At the SCAN+rVV10 level, AgZnZr [P4/nmm] shows an E_f of -0.13 eV atom⁻¹.
At the DFT (PBEsol) level, GeHfO4 [Cmmm] shows a polycrystalline shear wave velocity of 3.794 km/s and a Debye temperature derived from elastic moduli of 566.4 K.
At the DFT (r2SCAN) level, ordered AgBSe0.5Te1.5 [C2] shows a shortest B nearest-neighbour distance of 2.079 Å and a longest center-to-vertex distance in the B coordination polyhedron of 2.311 Å.
At the DFT (PBEsol) level, I6KLaNa2 [R3] (+0.5% biaxial strain in the (0001) plane) shows an E(ε) − E(0) of 0.105 meV/atom and a mean in-plane stress (negative in compression) of 0.080 GPa.
According to hybrid DFT (HSE06), AlN [Fm-3m] (-3.6% biaxial strain in the (001) plane, other dimensions held) has a theoretical band-gap energy of 6.22 eV. Measurements on unstrained AlN (wurtzite, P63mc) find a band gap of 6.2 eV (298 K).
At the hybrid DFT (HSE06) level, Mg2LiTlSe4 [Cm] shows a theoretical direct band gap of 1.372 eV.
At the DFT (LDA) level, Se4Sn2Te2Zr [P3m1] shows a cell volume per atom of 26.2 Å³/atom.
According to mBEEF, NiCu [Pm-3m] has a DOS within ~0.2 eV of EF of 0.856 states/eV per atom, a Fermi-surface average of vF of 3.525 10⁵ m/s, a spin polarization near EF of -59.59 % and a maximum spin magnetic moment on a single atom of 0.450 Bohr magnetons.
At the DFT (PBEsol) level, ordered Al0.5Ga0.5P0.375As0.5Sb0.125 [Pm] shows a hole conductivity effective mass (directional harmonic mean) of 0.225 m₀, a Hill shear modulus of 41.80 GPa, a polycrystalline Young's modulus (Hill) of 105.2 GPa, a maximum phonon frequency at Γ (simulation cell) of 431.6 cm⁻¹, an E_mix (ref. Ga8P3As4Sb and Al8P3As4Sb, both Pm) of 4.035 meV/atom and a Poisson's ratio (Voigt–Reuss–Hill average) of 0.259.
At the LAK level, BaLaZn2Ga2 [P-3m1] shows a cell volume per atom of 27.0 Å³/atom.
According to hybrid DFT (HSE06), As2CaNi2Sc [P-3m1] (on the lattice of CaYNi2As2) has a DOS within ~0.2 eV of EF of 0.214 states/eV per atom.
According to AM05, AgMgSc4 [P4/mmm] has a cell volume per atom of 22.3 Å³/atom.
According to DFT (r2SCAN), Ca2OPo [P4/nmm] (remark: doubtful) has a hole conductivity effective mass (directional harmonic mean) of 0.642 m₀.
According to PBEsol+D3, γ-BrH4N [P4/nmm] (-0.75% uniaxial strain along [100]) has an E(ε) − E(0) of 0.074 meV/atom and a uniaxial stress (tension positive) of -0.317 GPa.
According to HISS, ordered SrScIn0.75Ga0.25 [I4mm] (+2% uniaxial strain along [110]) has an E(ε) − E(0) of 2.794 meV/atom and a uniaxial stress (tension positive) of 1.417 GPa.
At the hybrid DFT (HSE06) level, fergusonite LaNbO4 [C2/c] (-1.2% biaxial strain in the (001) plane) shows a theoretical direct band gap of 5.395 eV. As measured, LaNbO4 (C2/c) has an optical gap of 4.35 eV (from a fit that allows for excitons, at an unstated temperature, by diffuse reflectance, on a powder).
According to TPSS, Li2SSe2Si [Imm2] has a theoretical direct band gap of 0.705 eV.
According to HSE06+D3(BJ), Se6Sn2Te [P-31m] has a cell volume per atom of 25.1 Å³/atom.
According to hybrid DFT (HSE06), CuRuZn2 [P4/mmm] has a theoretical band-gap energy of 0.00 eV.
At the GAM level, Hf4ZrTiSn2 [I4/mmm] shows an E_f of -0.26 eV atom⁻¹.
At the AM05+U+SOC level, Br2CuH4O2 [C2/m] (remark: not the ground state) shows a maximum spin magnetic moment on a single atom of 0.627 Bohr magnetons and a magnitude of the largest atomic orbital magnetic moment of 0.012 Bohr magnetons.
According to DFT (r2SCAN), HP3-S2Si (+1.6% biaxial strain in the (100) plane, other dimensions held) has an avg. NN distance rNN of 2.141 Å, a shortest Si nearest-neighbour distance of 2.140 Å and a longest center-to-vertex distance in the Si coordination polyhedron of 2.144 Å.
At the r2SCAN+D3(BJ) level, HfZrTi2S8 [P3m1] (-1% uniaxial strain along [11-20]) (remark: without LO-TO splitting) shows a highest phonon wavenumber at q = 0 (without LO–TO splitting) of 382 cm⁻¹.
According to DFT (r2SCAN), Al4S2Se3 [C2/m] has an average distance from the Al site to its 6 nearest neighbors of 2.585 Å.